Calculated properties

A (112̄0) slab of In₃PAsSb in P3m1, #156 (6.5 Å film) was studied in DFT-PBE, where its computed E_gap equals 0.4 eV. Within DFT-PBEsol, a (100) slab of ordered PbS₀.₅Se₀.₅ in Pmn2₁, #31 (6.4 Å film) is found to have a computed E_gap of 0.5 eV. When bulk PbS0.5Se0.5 (alloy, Fm-3m) is measured, the band gap is 0.33 eV (300 K). A (001) slab of PdTeSe in C2/m, #12 (11.5 Å film) was studied in SevenNet-l3i5 (machine-learned potential), where its γ_surf equals 0.2 J/m². A (112̄0) slab of PbS in P6₃mc, #186 (4.1 Å film) was studied in DFT-PBEsol, where its ionization energy equals 4.9 eV. Experiment gives PbS (Fm-3m) an ionisation energy of 5 eV (photoemission threshold). A (112̄0) slab of In₃NPAs in P3m1, #156 (8.0 Å film) was studied in DFT-PBEsol, where its γ_surf equals 0.4 J/m². Within DFT-PBEsol, a (100) slab of ordered Zr₀.₅Ti₀.₅O₂ in C2, #5 (9.7 Å film) is found to have a computed E_gap of 3.1 eV. As measured, bulk Zr0.5Ti0.5O2 (alloy, Pbcn) has a band gap of 3.65 eV (diffuse reflectance at room temperature). Within SevenNet-l3i5 (machine-learned potential), the (100) surface of Co2NiSi6 in I4/mmm (5.6 Å film) is found to have a γ_surf of 1.6 J/m². Within DFT-PBEsol, Al₅InP₃As₃ in Pm, #6 is found to have a directional harmonic mean hole mass ⟨1/mh*⟩⁻¹ of 0.267 m0 and an excess enthalpy over a mechanical mixture of Pm In₂PAs and Pm Al₂PAs of 11.08 meV atom⁻¹. Within DFT-PBE, the (11-20) surface of MgInAlO4 in R3m (6.6 Å film) is found to have an ionization energy of 5.8 eV. Within DFT-PBE, Na₂CdPb in F4̄3m, #216 is found to have an a of 7.506 Å, a crystallographic density Dx of 5.742 g/cm^3, an average nearest-neighbor distance ⟨dNN⟩ of 3.250 Å and a shortest interatomic distance d_min of 3.250 Å. In experiments on it, a = 7.39 Å (diffraction). Neutral V_Na in NaSrAs in P6̄2m, #189 (27-atom cell) was studied in DFT-PBEsol (remark: doubtful: the moment doesn't fit the electron count, so bands are partly filled on this k-mesh), where its total spin magnetic moment of the cell equals 0.626 μ_B and its largest local spin magnetic moment μ_spin equals 0.063 μ_B. MgSnSTe in R3m, #160 was studied in HSE06@PBE, where its computed min. direct gap equals 1.243 eV. A (010) slab of TaTiSi₂ in Pmc2₁, #26 (5.0 Å film) was studied in DFT-PBEsol, where its vacuum work function equals 4.5 eV. A (101̄1) slab of Au₄Cu in R3̄m, #166 (7.6 Å film) was studied in DFT (r2SCAN) (remark: doubtful: it includes the strain energy of another functional's geometry), where its γ_surf equals 1.1 J/m². Experiment gives Cu0.2Au0.8 (alloy) a mean surface energy of 1.14 J/m² (1123 K). Within PBE+D3(BJ), neutral V_W (site 2 of 2) in W₂Mo₂Se₇Te in P3m1, #156 (36-atom cell, from the pure elements) is found to have a formation energy E_f of 4.8 eV. Li2Sr2CTe in Pmn21 was studied in PET-OMat-S (machine-learned potential), where its volume equals 23 Å3/atom. MgCd₂Zn₃O₆ in C2, #5 was studied in PBE+D3(BJ), where its volume equals 13 Å3/atom. Within DFT-PBEsol, TiMoSi2 in Pmn21 is found to have a heat of formation of -0.6 eV atom⁻¹. The (100) surface of AgCu2Sn2 in C2/m (3.9 Å film) was studied in DFT-PBEsol, where its average nearest-neighbor distance ⟨dNN⟩ equals 2.666 Å, its distance between the top and bottom atomic planes of the slab equals 2.981 Å and its shortest interatomic distance d_min equals 2.640 Å. Within RPBE+D3, a (112̄0) slab of SrPbF₄ in R3̄m, #166 (8.3 Å film) is found to have a conduction band minimum below the vacuum level of 1.1 eV. Neutral V_W in ZrWC in P3m1, #156 (27-atom cell, from the pure elements) was studied in LAK (remark: doubtful: it includes the strain energy of another functional's geometry), where its formation energy E_f equals 3.7 eV. Within PET-MAD-S 1.6 (machine-learned potential), CuGaSSe in P3m1, #156 is found to have a K0 of 69 GPa. Within HSE06@PBE, a (110) slab of cristobalite-like GeSe₂ in I4̄2d, #122 (12.2 Å film) is found to have a computed min. direct gap of 2.395 eV. Measurements on bulk GeSe2 (P21/c) find a band gap of 2.5 eV (crystalline). HfZr₂CN₂ in P3m1, #156 was studied in DFT-PBE, where its density of states within about 0.4 eV of the Fermi energy equals 0.287 states/eV per atom.